Simulation summary

## tetragonal CrMoO<sub>6</sub> (P4/mmm, #123), at the lattice parameters of WMoO<sub>6</sub>
revTPSS results
net spin moment: 0.02 μ_B/atom

## rhombohedral NbCoSi (R-3m, #166)
DFT-PBEsol results
remark: doubtful: the gap is so narrow that the bands may be crossed or inverted
calculated minimum vertical band gap: 0.056 eV

## tetragonal ScAsS (P4/nmm, #129)
PET-OMat-S (machine-learned potential) results
Hill shear modulus: 52.31 GPa
polycrystalline Young's modulus (Hill): 131.3 GPa
stiffness matrix element C11: 170.8 GPa
stiffness matrix element C12: 77.14 GPa
stiffness matrix element C13: 37.10 GPa
stiffness matrix element C33: 165.2 GPa

## AlPO4 (Cmcm)
RPA@r²SCAN results
formation energy: -2.83 eV atom⁻¹
experiment: AlPO4 (phase not stated): formation enthalpy -1733.8 kJ/mol (single crystal, 298 K)

## Sn2ZrSSe5 (P3m1)
mTASK results
calculated minimum vertical band gap: 1.810 eV

## rhombohedral CsICl<sub>6</sub> (R-3, #148), -3% (0001) biaxial strain
hybrid DFT (HSE06) results
photon energy at which the absorption coefficient reaches 10 μm⁻¹: 3.347 eV
R(589 nm): 13.97 %
optical constant n at 589 nm: 2.193
imaginary refractive index (589 nm): 0.000
optical constant n at 193 nm: 0.449
imaginary refractive index (193 nm): 1.785

## V9Re4 (R-3m)
PET-OMat-S (machine-learned potential) results
volume: 13.8 Å³/atom

## rhombohedral ordered Mg<sub>0.5</sub>Hg<sub>0.25</sub>Zn<sub>0.25</sub>S (R3m, #160)
hybrid DFT (HSE06) results
ρ: 4.038 g/cm^3
average nearest-neighbor distance: 2.427 Å
unit-cell edge length a: 4.008 Å
c lattice constant: 39.27 Å
Mg-site bond length averaged over the 4 nearest neighbours: 2.448 Å

## orthorhombic SnO (Pmn2<sub>1</sub>, #31), +1.8% [001]/[010] shear strain
r²SCAN+D3(BJ) results
average nearest-neighbor distance: 2.121 Å
minimum distance from Sn to its nearest neighbors: 2.121 Å
largest Sn–ligand distance in the first coordination shell: 2.133 Å

## orthorhombic ordered Mg<sub>0.2</sub>Hg<sub>0.4</sub>Zn<sub>0.4</sub>Se (C222<sub>1</sub>, #20)
hybrid DFT (HSE06) results
ρ: 6.028 g/cm^3
average nearest-neighbor distance: 2.543 Å
unit-cell edge length a: 5.932 Å
length of lattice vector b: 29.80 Å
c lattice constant: 5.929 Å
Se-site bond length averaged over the 4 nearest neighbours: 2.574 Å

## SrPd2Si2 (P4/nmm), +2.25% shear strain between [001] and [110]
AM05 results
calculated band gap: 0.00 eV

## rhombohedral Cd<sub>3</sub>MnTe<sub>4</sub> (R3m, #160)
DFT-PBEsol results
CBM effective mass: 0.05 m0

## W5Rh (P4/mmm)
SevenNet-0 (machine-learned potential) results
bulk modulus: 338 GPa

## IrRuO3 (Pm-3m)
DFT (r2SCAN) results
remark: doubtful: two programs disagree under PBEsol
net spin moment: 1.02 μ_B/atom

## Mg2ZrCu4Ge (P4/mmm)
DFT (r2SCAN) results
formation energy: -0.03 eV atom⁻¹

## Ru5NiCu4 (P3m1)
DFT (r2SCAN) results
remark: doubtful
formation energy: 0.19 eV atom⁻¹

## Hf2Sn (I4/mmm), -1.5% biaxial strain in the (001) plane
MACE-MPA-0 (machine-learned potential) results
E(ε) − E(0): 4.423 meV atom⁻¹
average of the two in-plane principal stresses (tension taken as positive): -2.102 GPa

## rhombohedral PtAuAg<sub>2</sub> (R-3m, #166), -2.4% uniaxial deformation along [0001]
EAM (force field) results
volume: 15.9 Å³/atom

## triclinic CsRbBi<sub>2</sub>O<sub>5</sub> (P1, #1)
DFT-PBEsol results
formation energy: -1.29 eV atom⁻¹

## monoclinic Y<sub>2</sub>O<sub>3</sub>, 20 GPa
SevenNet-0 (machine-learned potential) results
volume: 12.4 Å³/atom
experiment: Y2O3 (Ia-3) at ambient pressure: volume 14.89 Å³/atom (diffraction)

## tetragonal Rb<sub>4</sub>HfTe<sub>4</sub> (I-42m, #121)
hybrid DFT (HSE06) results
ρ: 3.136 g/cm^3
average nearest-neighbor distance: 3.101 Å
unit-cell edge length a: 8.598 Å
average distance from the Te site to its first coordination shell: 2.738 Å

## BSe (R-3m), at 1 GPa
r²SCAN+D4 results
volume: 15.8 Å³/atom

## cubic PdAu (Fd-3m, #227)
SCAN results
remark: doubtful: the k-mesh, or the interpolation on it, may be too coarse
D(E) averaged from about 0.4 eV below to about 0.4 eV above E<sub>F</sub>: 0.806 states/eV per atom

## orthorhombic Rh<sub>3</sub>Co<sub>4</sub>Ti (Pmm2, #25), at the lattice parameters of Rh<sub>3</sub>Co<sub>4</sub>Ni
DFT (r2SCAN) results
remark: doubtful
average nearest-neighbor distance: 2.521 Å
Ti-site bond length averaged over the 12 nearest neighbours: 2.609 Å

## monoclinic C<sub>18</sub>H<sub>12</sub>N<sub>2</sub>Te<sub>2</sub> (C2, #5)
r²SCAN+D3(BJ) results
Te-site bond length averaged over the 2 nearest neighbours: 2.042 Å

## monoclinic ordered Ag<sub>2</sub>CdSi<sub>0.5</sub>Ge<sub>0.5</sub>S<sub>4</sub> (Pm, #6), +2% (001) biaxial strain
DFT (r2SCAN) results
CBM effective mass: 0.19 m0

## rhombohedral SnS<sub>2</sub> (R-3m, #166), +1.5% biaxial strain in (10-10), no Poisson relaxation
rev-vdW-DF2 results
E(ε) − E(0): 2.419 meV atom⁻¹
average of the two in-plane principal stresses (tension taken as positive): 1.193 GPa

## 4H-SiC, +3% [1-100]/[11-20] shear strain
BLYP results
CBM effective mass: 0.36 m0
experiment: unstrained SiC (4H, P63mc): electron mass 0.36 m_e (300 K)

## rhombohedral Bi<sub>3</sub>InS<sub>6</sub> (R-3m, #166), R-3m-type order, 17% pairs of dissimilar atoms
PBEsol+D3(BJ) results
remark: doubtful: it includes the strain energy of another functional's geometry
total energy with respect to the R3m-ordered phase: 0.909 meV atom⁻¹

## triclinic BaCaZnSe<sub>3</sub> (P1, #1), P1-type order, 61% pairs of dissimilar atoms
DFT-PBEsol results
formation energy: -1.55 eV atom⁻¹

## NiAs-type MgTe, +4.5% biaxial strain in (0001), no Poisson relaxation
TASK results
calculated band gap: 2.62 eV
experiment: unstrained MgTe (F-43m): band gap 3.5 eV (quoted in the Experimental column of Table 1)

## orthorhombic Pd<sub>2</sub>Bi (Cmc2<sub>1</sub>, #36)
MACE-MPA-0 (machine-learned potential) results
bulk modulus: 97 GPa